First-principles data

formula  symmetry  method  result  measured
NaTeF₅  #62  r²SCAN  volume 15.2 Å³ per atom  volume 15.44 Å³/atom (diffraction)
RbOH·2H₂O  #99  r²SCAN+D3  net magnetic moment 0.00 μB per atom  -